DFT results

Sn2Ge5Si5 [P3m1] was studied in MACE-MPA-0 (machine-learned potential), where its volume equals 23.9 Å³/atom.
ordered PbS0.6Te0.4 [No. 166] ((0001) biaxial strain, ε = -1.6%) was studied in PBE, where its volume equals 29.7 Å³/atom.
Within PBE, strontium titanium lead oxide (Sr2TiPbO6) [No. 38] is found to have a longest distance from Sr to its first shell of neighbours of 3.020 Å.
Lu4Bi3P [Pm-3m] (on the lattice of Lu4Sb3P) was studied in PBEsol (remark: doubtful), where its shear modulus (Hill average) equals 49.14 GPa, its Young's modulus (Hill average) equals 123.7 GPa, its elastic constant C11 equals 215.7 GPa, its elastic constant C12 equals 19.94 GPa, its elastic constant C44 equals 29.78 GPa and its Poisson's ratio (Hill average) equals 0.258.
Measurements on YTaO4 (P2/c) find a volume of 12.25 Å³/atom (diffraction). M'-YTaO4 [P2/c] (started as P2/c) was studied in PBEsol, where its volume equals 12.1 Å³/atom.
Within GFN1-xTB (tight binding), Ti3C2 MXene [No. 194] (at a pressure of 6 GPa) is found to have a volume of 11.9 Å³/atom.
As measured, CaF2 (Fm-3m) has a volume of 13.59 Å³/atom (298 K, diffraction). calcium fluoride (CaF2) [No. 225] was studied in rSCAN, where its volume equals 13.4 Å³/atom.
Within PBEsol, ordered ZnS0.5Se0.5 [No. 115] (+2.4% (110) biaxial strain, out-of-plane dimension fixed) is found to have a computed band gap of 1.14 eV.
Within PBE+D4, a sheet of In2S3 (on the lattice of Sb2S3) is found to have a hole mass (harmonic mean over directions) of 0.621 m_e.
HfV5CN5 [P3m1] (-2.4% biaxial strain in the (0001) plane) was studied in MACE-MPA-0 (machine-learned potential), where its volume equals 9.3 Å³/atom.
Within LDA, copper zinc selenide (CuZnSe2) [No. 160] ((0001) biaxial strain, ε = +2%) is found to have a density of states within about 0.2 eV of the Fermi level of 0.526 states/eV per atom and a mean Fermi velocity of 4.318 10⁵ m/s.
tantalum chromium carbide (TaCrC2) [No. 166] was studied in LAK, where its magnetic moment equals 0.55 μB/atom.
Within PBEsol, CsPbBr2I [No. 123] (Pmmm site ordering) is found to have an energy relative to the P4/mmm order of -0.012 meV/atom.
Within PBEsol, SiC [No. 194] (+2% uniaxial deformation along [11-20]) is found to have a density of states within about 0.2 eV of the Fermi level of 0.112 states/eV per atom.
Within PET-OMAD-S (machine-learned potential), barium selenide (BaSe3) [No. 113] ((001) biaxial strain, ε = +2.25%) is found to have an energy relative to the unstrained cell of 6.065 meV/atom and a mean in-plane stress, positive in tension of 1.547 GPa.
beryllium zinc selenide (BeZnSe2) [No. 156] was studied in PBE, where its lowest optical phonon at the zone centre (negative if imaginary) equals 71.11 cm⁻¹ and its mean electronic relative permittivity equals 6.486.